First-principles data

[PBEsol] YInH₆O₆ (space group P6̄, No. 174) (remark: doubtful: the cell and its end members may not have kept one structure): E_mix (ref. YH₃O₃ and InH₃O₃, both P63/m) = 20.31 meV per atom
[PBE] corundum-type gallia: static dielectric constant κ = 16 [measured: Ga2O3 (alpha, corundum, R-3c): static permittivity 18.01 (film, along c, 300 K, infrared ellipsometry with LST relation)]